At the DFT (PBEsol) level, LaRu₂Si₂ (space group I4/mmm, No. 139) shows a cell volume per atom of 17 Å³ per atom.
At the r2SCAN meta-GGA level, LuAuSn (space group F-43m, No. 216) (under 1 GPa pressure) shows a cell volume per atom of 24 Å³ per atom. Experiment gives LuAuSn (F-43m) at ambient pressure a volume of 23.58 Å³/atom (diffraction).
At the DFT (PBE) level, NiAs-type MnSe (space group P63/mmc) (+2% biaxial strain in the (0001) plane) shows a cell volume per atom of 20 Å³ per atom. As measured, unstrained MnSe (P63mc) has a volume of 24.70 Å³/atom (diffraction).
According to r2SCAN meta-GGA, ordered Ta₀.₅Nb₀.₅Co₃ (space group Fm-3m, No. 225) has a cell volume per atom of 12 Å³ per atom.
According to rigid-ion Morse (force field), tetragonal zirconium dioxide (-0.5% [001] uniaxial strain) (remark: doubtful) has a cell volume per atom of 11 Å³ per atom. Experiment gives unstrained ZrO2 (P42/nmc) a volume of 11.13 Å³/atom (diffraction).
According to optB88-vdW, Zn₇S₄Se₃ (space group R3m, No. 160) (+1.2% (0001) biaxial strain) has a cell volume per atom of 22 Å³ per atom.
According to DFT (PBEsol), BaPbTi2O6 (space group Pmm2) has a cell volume per atom of 13 Å³ per atom.
According to DFT (PBEsol), Gd₂SeP (space group R-3m, No. 166) (+1% (0001) biaxial strain) has a cell volume per atom of 24 Å³ per atom.
At the DFT (PBEsol) level, Y2GaAlO6 (space group P-6m2) shows a cell volume per atom of 12 Å³ per atom.
According to r2SCAN meta-GGA, wolframite-type scandium tantalate (space group P2/c, No. 13) has a cell volume per atom of 12 Å³ per atom.
According to DFT-LDA, Mo₃Ni₂Al₄ (space group C222, No. 21) has a cell volume per atom of 14 Å³ per atom.
At the GFN1-xTB (tight binding) level, NbW₃S₇Se (space group Cm, No. 8) (+2% [100] uniaxial strain) shows a cell volume per atom of 17 Å³ per atom.
According to DFT (PBEsol), TaW₄N₅ (space group P-6m2, No. 187) has a cell volume per atom of 10 Å³ per atom.
At the DFT (PBEsol) level, HfZr₅N₆ (space group P-6m2, No. 187) shows a cell volume per atom of 12 Å³ per atom.
According to SevenNet-l3i5 (machine-learned potential), NaCdO2 (space group R-3m) has a cell volume per atom of 13 Å³ per atom.
According to PET-OMat-S (machine-learned potential), Hf₃Nb₂N₅ (space group R-3m, No. 166) has a cell volume per atom of 11 Å³ per atom.
According to PET-OMAD-S (machine-learned potential), C54 TiSi2 (space group Fddd) (+1.5% biaxial strain in the (001) plane) has a cell volume per atom of 14 Å³ per atom. In experiments on unstrained TiSi2 (Fddd), the volume is 14.14 Å³/atom (diffraction).
According to PET-OMat-S (machine-learned potential), BiCuCoSn (space group P3m1, No. 156) has a cell volume per atom of 19 Å³ per atom.
At the DFT-LDA level, SnGeO₃ (space group Amm2, No. 38) shows a cell volume per atom of 13 Å³ per atom.
At the DFT (PBE) level, ordered MgS₀.₂Se₀.₆Te₀.₂ (space group Imm2, No. 44) shows a cell volume per atom of 27 Å³ per atom.
At the MACE-MPA-0 (machine-learned potential) level, Nb₂AlC MAX phase (space group P6₃/mmc, No. 194) (-2% (11-20) biaxial strain) shows a cell volume per atom of 14 Å³ per atom.
At the rigid-ion Morse (force field) level, alpha-cristobalite silicon dioxide (space group P4₁2₁2, No. 92) shows a cell volume per atom of 13 Å³ per atom. Experiment gives SiO2 (P41212) a volume of 14.11 Å³/atom (10 K, diffraction).
According to r2SCAN meta-GGA, BaAl₂ZrO₆ (space group R32, No. 155) has a cell volume per atom of 11 Å³ per atom.
At the r2SCAN meta-GGA level, V₄CN₃ (space group Pm-3m, No. 221) shows a cell volume per atom of 9 Å³ per atom.
According to DFT (PBE), Zn₃S₂Te (space group I-4m2, No. 119) has a cell volume per atom of 23 Å³ per atom.
At the MACE-MPA-0 (machine-learned potential) level, ZrV (space group Cmmm) shows a cell volume per atom of 18 Å³ per atom.
At the DFT (PBEsol) level, ZnPbPAs (space group P3m1, No. 156) shows a cell volume per atom of 25 Å³ per atom.
According to DFT (PBEsol), ScCd₄ (space group I4/m, No. 87) (-2% [001] uniaxial strain) has a cell volume per atom of 20 Å³ per atom.
At the DFT (PBE) level, NiPtCuAl (space group F-43m, No. 216) shows a cell volume per atom of 13 Å³ per atom.
At the DFT (PBE) level, GaAl₂F₉ (space group P4/mmm, No. 123) shows a cell volume per atom of 13 Å³ per atom.
At the PBEsol+D3(BJ) level, bismuth(III) sulfide (Bi₂S₃) (space group R-3m, No. 166) shows a cell volume per atom of 24 Å³ per atom. When Bi2S3 (Pnma) is measured, the volume is 25.11 Å³/atom (diffraction).
According to r2SCAN meta-GGA, Ta5Nb (space group P2/m) has a cell volume per atom of 18 Å³ per atom.